First-principles data

revM11 run on Ba3SrO4 in Cmmm finished: calculated E_g (direct) = 8.609 eV
vdW-DF-cx run on InSnS3 in C2/m, keeping the InGeS3 lattice finished: effective mass of electrons = 0.27 m_e
PBEsol run on Ba3CaPb2O9 in P-3m1 finished: ΔH_f = -1.88 eV/atom
PBE0+SOC run on BaPdS3 in P63/mmc finished: calculated energy band gap = 1.49 eV
PBEsol run on LiCrS2 in C2/m, at p = 3 GPa finished: average volume per atom = 14.4 Å³/atom [experiment: LiCrS2 (P-3m1) at ambient pressure: volume = 15.57 Å³/atom (diffraction)]
HSE06 run on lanthanum tantalate in Pbca, +2.4% biaxial strain parallel to (001), zero out-of-plane strain finished: calculated E_g (direct) = 4.507 eV, orientationally averaged effective hole mass (harmonic average) = 1.035 m_e, strain energy per atom = 18.08 meV per atom, avg. in-plane stress (+ = tension) = 7.887 GPa
GFN1-xTB (tight binding) run on rutile TiO2 in P42/mnm finished: average volume per atom = 9.3 Å³/atom [experiment: volume = 10.40 Å³/atom (diffraction)]
HSE06 run on Al3NiRu in P3m1 finished: minimum optical phonon frequency ω_min at the Γ point (imaginary modes negative) = 191.3 1/cm